First-principles data

When Cs2LiIrBr6 [P-3m1] is calculated with TM, the average volume per atom is 30 Å³/atom. When Nb2AuC [R3m] is calculated with r2SCAN+SOC, the average volume per atom is 15 Å³/atom. We ran r2SCAN+rVV10 on TaNbRh4Al6 intermetallic [I4/mmm] and found that its average volume per atom is 14 Å³/atom. We ran HSE06 on Ta3NbMo2 [P4/mmm] and found that its average volume per atom is 17 Å³/atom. When lithium aluminum sulfide (LiAlS2) [P-4m2] is calculated with PET-MAD-S 1.6+D3(BJ) (machine-learned potential), the average volume per atom is 19 Å³/atom. When barium strontium platinum iodide (BaSrPtI) [P21/m] is calculated with MACE-MPA-0 (machine-learned potential), the average volume per atom is 37 Å³/atom. When AuZn5 intermetallic [P-62m] is calculated with HSE06, the average volume per atom is 15 Å³/atom. In experiments on unstrained BaZnO2 (P3121), the volume is 16.84 Å³/atom (diffraction). When barium zinc oxide (BaZnO2) [P3121] (uniaxial [1-100] strain of -2%) is calculated with PBEsol, the average volume per atom is 16 Å³/atom. When Nb6Cu3Ag intermetallic [Amm2] (biaxially strained by -2.25% in the (010) plane) is calculated with r2SCAN, the average volume per atom is 16 Å³/atom. We ran r2SCAN+SOC on Tl2ZnSiP4 [I-42m] and found that its average volume per atom is 23 Å³/atom. We ran HSE06 on ScMnNi4 intermetallic [F-43m] and found that its average volume per atom is 13 Å³/atom. When barium tantalum oxide (BaTaO3) [P4/mmm] is calculated with N12, the average volume per atom is 13 Å³/atom. In the lab, KAuTe (P63/mmc) shows a volume of 30.36 Å³/atom (diffraction). When potassium gold telluride (KAuTe) [F-43m] is calculated with LDA, the average volume per atom is 27 Å³/atom. We ran vdW-DF-cx on calcium zinc germanide (CaZnGe) [P4/nmm] and found that its average volume per atom is 21 Å³/atom. We ran HSE06 on Ba2AgCuBi2 intermetallic [P-6m2] and found that its average volume per atom is 32 Å³/atom. When CrMo3Ru2 intermetallic [R-3m] is calculated with PBEsol, the average volume per atom is 14 Å³/atom. When In4Ni4BiSb3 [P-43m] is calculated with MACE-MPA-0 (machine-learned potential), the average volume per atom is 21 Å³/atom. We ran PBEsol on InGa4As2Sb3 [Imm2] and found that its average volume per atom is 27 Å³/atom. We ran PBEsol on gallium aluminum antimonide (Ga2AlSb3) [C222] and found that its average volume per atom is 29 Å³/atom. We ran PET-OMAD-S (machine-learned potential) on Mg4K2Cs2SbAs3 [I4mm] (biaxially strained by -1.5% in the (001) plane) and found that its average volume per atom is 30 Å³/atom. We ran PET-OMAD-S (machine-learned potential) on CuAuSn intermetallic [I4/mmm] (biaxially strained by +1.5% in the (001) plane) and found that its average volume per atom is 18 Å³/atom. In experiments on ZnS (4-layer polytype, P63mc), the volume is 19.81 Å³/atom (diffraction). When zinc sulfide (ZnS) [P3m1] is calculated with LDA, the average volume per atom is 19 Å³/atom. When HfNi2Si2 [I4/mmm] (-2% uniaxial strain along [001]) is calculated with MS-B86bl, the average volume per atom is 13 Å³/atom. When Ta2MoVS8 [Pmm2] is calculated with rVV10, the average volume per atom is 19 Å³/atom.